Calculated properties

* GeSc2Se2Te2 (space group R-3m): SevenNet-l3i5 (machine-learned potential) (remark: without LO-TO splitting) highest phonon wavenumber at q = 0 (without LO–TO splitting) 298 1/cm
* Al4PAs3 (space group I-42m): MACE-MPA-0 (machine-learned potential) (remark: without LO-TO splitting) highest phonon wavenumber at q = 0 (without LO–TO splitting) 380 1/cm
* cubic AlSb, ε_[110] = -1.6%, uniaxial: DFT (r2SCAN) (remark: without LO-TO splitting) highest phonon wavenumber at q = 0 (without LO–TO splitting) 318 1/cm; vs observed: unstrained AlSb (F-43m): highest zone-centre phonon 319 cm⁻¹ (infrared reststrahlen reflectivity)
* NaAuBr2 (space group R-3m): PET-OMat-S (machine-learned potential) (remark: without LO-TO splitting) highest phonon wavenumber at q = 0 (without LO–TO splitting) 133 1/cm
* Mn3Fe3Sn2 (space group P-6m2): PET-OMat-S (machine-learned potential) (remark: without LO-TO splitting) highest phonon wavenumber at q = 0 (without LO–TO splitting) 259 1/cm
* CaHgBiF (space group P4/nmm): DFT-PBEsol (remark: without LO-TO splitting) highest phonon wavenumber at q = 0 (without LO–TO splitting) 203 1/cm
* SrFe2SnO6 (space group P4/mmm): MACE-MPA-0 (machine-learned potential) (remark: without LO-TO splitting) highest phonon wavenumber at q = 0 (without LO–TO splitting) 522 1/cm
* In2ClBr (space group P4/mmm): DFT (LDA) (remark: without LO-TO splitting) highest phonon wavenumber at q = 0 (without LO–TO splitting) 142 1/cm
* cubic GaP: MS2 (remark: without LO-TO splitting) highest phonon wavenumber at q = 0 (without LO–TO splitting) 374 1/cm; vs observed: highest zone-centre phonon 364.8 cm⁻¹ (far-infrared ellipsometry)
* KNaSe (space group P4/nmm): DFT (r2SCAN) (remark: without LO-TO splitting) highest phonon wavenumber at q = 0 (without LO–TO splitting) 195 1/cm
* Ge2Bi2S2Te3 (space group Cm): PET-OMat-S (machine-learned potential) (remark: without LO-TO splitting) highest phonon wavenumber at q = 0 (without LO–TO splitting) 295 1/cm
* 2H-CuAlO2 (space group P63/mmc): MACE-MPA-0 (machine-learned potential) (remark: without LO-TO splitting) highest phonon wavenumber at q = 0 (without LO–TO splitting) 757 1/cm; vs observed: CuAlO2 (delafossite, R-3m): highest zone-centre phonon 767 cm⁻¹ (powder, Raman spectroscopy)
* ZnTe (space group P6_422): Stillinger-Weber (force field) (remark: doubtful: it relaxed to a cell whose proportions differ from the given one's by over 8%; without LO-TO splitting) highest phonon wavenumber at q = 0 (without LO–TO splitting) 237 1/cm; vs observed: ZnTe (zinc blende, F-43m): highest zone-centre phonon 177 cm⁻¹ (single crystal, 300 K, off-resonance Raman)
* litharge-type SnO, (001) in-plane biaxial strain of -2%: DFT (LDA) (remark: without LO-TO splitting) highest phonon wavenumber at q = 0 (without LO–TO splitting) 508 1/cm
* zinc-blende SiGe, (110) in-plane biaxial strain of +3.6%: DFT-PBE (remark: without LO-TO splitting) highest phonon wavenumber at q = 0 (without LO–TO splitting) 386 1/cm; vs observed: Si0.5Ge0.5 (diamond-type random alloy, Fd-3m): highest zone-centre phonon 490 cm⁻¹ (film, 300 K, Raman scattering)
* WMo (space group Cmmm), +0.75% biaxial strain in the (010) plane: PET-OMAD-S (machine-learned potential) (remark: without LO-TO splitting) highest phonon wavenumber at q = 0 (without LO–TO splitting) 234 1/cm
* La2RuFeSi2 (space group P-4m2): PET-OMat-S (machine-learned potential) (remark: without LO-TO splitting) highest phonon wavenumber at q = 0 (without LO–TO splitting) 389 1/cm
* Al2AsSb (space group Pmn2_1), -4.5% strain along the [010] axis, no transverse cell relaxation: DFT-PBEsol (remark: without LO-TO splitting) highest phonon wavenumber at q = 0 (without LO–TO splitting) 379 1/cm
* KTiHf2O6 (space group C2/m): MACE-MPA-0 (machine-learned potential) (remark: without LO-TO splitting) highest phonon wavenumber at q = 0 (without LO–TO splitting) 620 1/cm
* 1T-NbSe2 (space group P-3m1), -1% biaxial strain in the (0001) plane: PBE+D3(BJ) (remark: without LO-TO splitting) highest phonon wavenumber at q = 0 (without LO–TO splitting) 314 1/cm
* Ga2AlP3 (space group P3m1), (0001) in-plane biaxial strain of +1%: DFT-PBEsol (remark: without LO-TO splitting) highest phonon wavenumber at q = 0 (without LO–TO splitting) 436 1/cm
* KAlHf2O6 (space group P4/mmm): MACE-MPA-0 (machine-learned potential) (remark: without LO-TO splitting) highest phonon wavenumber at q = 0 (without LO–TO splitting) 818 1/cm
* AlCu (space group P-6m2), +2% uniaxial strain along [1-100], other dimensions held: PET-MAD-S 1.6 (machine-learned potential) (remark: without LO-TO splitting) highest phonon wavenumber at q = 0 (without LO–TO splitting) 305 1/cm
* MnFePdNi9 (space group P4mm): PET-OMat-S (machine-learned potential) (remark: without LO-TO splitting) highest phonon wavenumber at q = 0 (without LO–TO splitting) 280 1/cm
* CdZnF4 (space group Cmmm), 9 GPa: PBEsol+D3 (remark: without LO-TO splitting) highest phonon wavenumber at q = 0 (without LO–TO splitting) 574 1/cm
* SrHgBi (space group P6_3/mmc): PET-OMAD-S (machine-learned potential) (remark: without LO-TO splitting) highest phonon wavenumber at q = 0 (without LO–TO splitting) 109 1/cm
* Ti5V2C2N5 (space group R3m): PET-OMAD-S (machine-learned potential) (remark: without LO-TO splitting) highest phonon wavenumber at q = 0 (without LO–TO splitting) 701 1/cm
* Ga2BAs2Sb (space group Cm): PET-OMat-S (machine-learned potential) (remark: without LO-TO splitting) highest phonon wavenumber at q = 0 (without LO–TO splitting) 572 1/cm
* SnGe (space group P6_3mc): DFT-PBE (remark: without LO-TO splitting) highest phonon wavenumber at q = 0 (without LO–TO splitting) 222 1/cm
* Ti3Si3N8 (space group P-6): DFT-PBE (remark: without LO-TO splitting) highest phonon wavenumber at q = 0 (without LO–TO splitting) 930 1/cm
* PbZnTe2 (space group P3m1): PET-MAD-S 1.6 (machine-learned potential) (remark: doubtful: it relaxed to a cell whose proportions differ from the given one's by over 8%; without LO-TO splitting) highest phonon wavenumber at q = 0 (without LO–TO splitting) 189 1/cm
* BaCl2 (space group Pnma): PET-OMat-S+D3(BJ) (machine-learned potential) (remark: without LO-TO splitting) highest phonon wavenumber at q = 0 (without LO–TO splitting) 204 1/cm